## rhombohedral Pb3Cd2Te5 [R-3m]
GGA-PBEsol results
formation enthalpy: -0.32 eV per atom

## PtCo4Ni3 [Pmm2], +2% biaxial strain in the (010) plane
PBEsol+DMFT results
largest paramagnetic-state d-shell local moment at long times: 1.260 μB
maximum equal-time d-shell moment: 1.754 μB
quasiparticle mass renormalization: 2.717

## orthorhombic CuOI [Pna21]
r²SCAN+D3(BJ) results
volume: 25.0 Å3/atom

## monoclinic TaNb3Co4P4 [Pm], applied [100]–[001] shear of +6.75%
GGA-PBEsol results
remark: doubtful: the average over energy may be far from the value at the Fermi level itself, and can even change the other way
density of states N(E) averaged over approximately E_F ± 0.4 eV: 0.694 states/eV per atom

## orthorhombic SrMgSn2Se4 [Cmmm], (100)-plane biaxial strain: +3%, cell clamped out of plane
WC results
calculated E_gap: 0.00 eV

## Sr2ZrIrO6 [C2/m], at 6 GPa
r2SCAN meta-GGA results
density of states N(E) averaged over approximately E_F ± 0.2 eV: 0.333 states/eV per atom
spin polarization near the Fermi level: -90.41 %
maximum local spin moment: 0.519 μB

## Sr2LuBiO6 [C2/m]
r2SCAN meta-GGA results
remark: doubtful
hole eff. mass (directional harmonic avg.): 1.279 m₀

## orthorhombic CdTiO3 [Pnma]
r2SCAN meta-GGA results
unit-cell parameter a: 5.438 Å
b: 7.641 Å
lattice parameter c: 5.322 Å
theoretical density: 6.255 g/cc
average nearest-neighbor distance ⟨d_NN⟩: 2.028 Å
experiment: a = 5.421, b = 7.618, c = 5.305 Å (X-ray diffraction, on the paper's own axes), density 6.5 g/cm³ (orthorhombic, 298 K)

## tetragonal PtTa2O6 [P42/mnm]
WC results
remark: doubtful: a missing or small moment may come from starting with too little spin, or none
density of states N(E) averaged over approximately E_F ± 0.4 eV: 0.433 states/eV per atom

## tetragonal Re2Ir3Zn [P4/mmm]
MACE-MPA-0 (machine-learned potential) results
bulk modulus B_0: 280 GPa

## trigonal W2MoS5Te [P3m1]
GFN1-xTB (tight binding) results
remark: doubtful: it relaxed to a cell whose proportions differ from the given one's by over 8%
calculated E_gap: 0.85 eV

## rhombohedral NaNCO [R3m], (0001) in-plane biaxial strain of +1.2%
GGA-PBEsol results
volume: 14.4 Å3/atom
experiment: unstrained NaNCO (R3m): volume 13.93 Å³/atom (diffraction)

## tetragonal La2RhIn4Ge2 [I4/mmm]
AM05 results
density of states N(E) averaged over approximately E_F ± 0.2 eV: 0.442 states/eV per atom

## tetragonal Pt8Ni [I4/mmm]
DFT-LDA results
magnetic moment: 0.20 μ_B/atom

## bcc Ag, pressure: 5 GPa
DFT-LDA results
volume: 15.6 Å3/atom
experiment: Ag (Fm-3m) at ambient pressure: volume 17.05 Å³/atom (293 K, diffraction)

## rhombohedral Sb6TeO12 [R-3]
DFT-LDA results
remark: doubtful
hole eff. mass (directional harmonic avg.): 1.964 m₀

## rhombohedral Gd2C [R-3m]
vdW-DF-cx+U results
volume: 23.0 Å3/atom

## Cs3NiO2 [P42/mnm]
N12-SX results
maximum local spin moment: 0.866 μB

## Cd3Zn3S2Se4 [P3m1]
M11 results
calculated minimum direct energy gap: 6.412 eV

## orthorhombic Ta2Ir5Co [Amm2], (001)-plane biaxial strain: +1%, cell clamped out of plane
r2SCAN meta-GGA results
average nearest-neighbor distance ⟨d_NN⟩: 2.700 Å
shortest center-to-vertex distance in the Co coordination polyhedron: 2.693 Å
longest Co bond length in the first coordination shell: 2.814 Å

## orthorhombic Ba2Sc2O5 [Pbam]
r2SCAN meta-GGA results
volume: 15.7 Å3/atom

## rhombohedral CoAg [R-3m], (0001) in-plane biaxial strain of +0.8%
EAM (force field) results
volume: 14.4 Å3/atom

## Al
DFT-LDA results
bulk modulus B_0: 84 GPa
experiment: bulk modulus 75 GPa (293 K)

## orthorhombic Cu2GeSe3, uniaxially strained by +2.25% along [010]
GGA-PBEsol results
density of states N(E) averaged over approximately E_F ± 0.2 eV: 0.151 states/eV per atom
E_strained − E_unstrained: 2.771 meV per atom
axial stress under uniaxial loading (tensile positive): 1.888 GPa

## tetragonal ordered NbW0.5Mo0.5 [P4/mmm]
DFT-LDA results
volume: 16.0 Å3/atom

## Sr6AsP2At3 [C2/m], +2% uniaxial strain along [100]
r2SCAN meta-GGA results
E_strained − E_unstrained: 2.233 meV per atom
axial stress under uniaxial loading (tensile positive): 1.022 GPa

## tetragonal VCuAl [P4/nmm], (100) in-plane biaxial strain of -0.5%
BEEF-vdW results
density of states N(E) averaged over approximately E_F ± 0.2 eV: 0.559 states/eV per atom
E_strained − E_unstrained: 0.460 meV per atom
mean in-plane stress (negative in compression): -0.964 GPa

## VClBr3 [Pmn21], at 1.5 GPa
r²SCAN+D3(BJ) results
volume: 28.5 Å3/atom

## orthorhombic Rb2GeClBr3 [Immm]
GGA-PBEsol results
remark: doubtful
average ε_∞: 6.438
power reflection coefficient at 589 nm: 18.20 %
extinction coefficient κ (λ = 589 nm): 0.314
polarization-averaged long-wavelength refractive index: 2.537

## tetragonal CuAgCrO4 [I-4]
HSE06 hybrid DFT results
formation enthalpy: -0.97 eV per atom

## trigonal MgCd4Zn3Te8 [P3m1]
PET-MAD-S 1.6 (machine-learned potential) results
C44: 11.46 GPa
Poisson's ratio from the Hill-averaged bulk and shear moduli: 0.335
longitudinal acoustic velocity (polycrystalline average): 3.323 km s⁻¹
v_t (polycrystal): 1.654 km s⁻¹
Debye temperature from elastic constants: 173.2 K

## orthorhombic CSe2 [Cmce]
HSE06 hybrid DFT results
remark: doubtful: it includes the strain energy of another functional's geometry
formation enthalpy: 0.72 eV per atom